Benchmark for 1:2 ordered perovskite Ba3CoTa2O9

Net moment
- calculated, PBEsol: 0.2 μB/atom
- calculated, r2SCAN+U: 0 μB/atom
- calculated, WC: 0.2 μB/atom
- calculated, HSE06: 0.2 μB/atom
- calculated, r2SCAN: 0.2 μB/atom
- experiment: 0.1033 μB (saturation moment per atom, hexagonal (trigonal) triple perovskite, powder, 2.1 K, magnetisation isotherm)

Static dielectric constant
- calculated, r2SCAN+U and HSE06: 28.3
- experiment: 25 (perovskite, ceramic, at 7 GHz)

Lattice constant a
- calculated, r2SCAN: 5.769 Å
- calculated, PBEsol: 5.723 Å
- experiment: 5.775 Å (hexagonal (trigonal) triple perovskite, 300 K, powder XRD)

Lattice constant c
- calculated, r2SCAN: 7.098 Å
- calculated, PBEsol: 7.044 Å
- experiment: 7.091 Å (hexagonal (trigonal) triple perovskite, 300 K, powder XRD)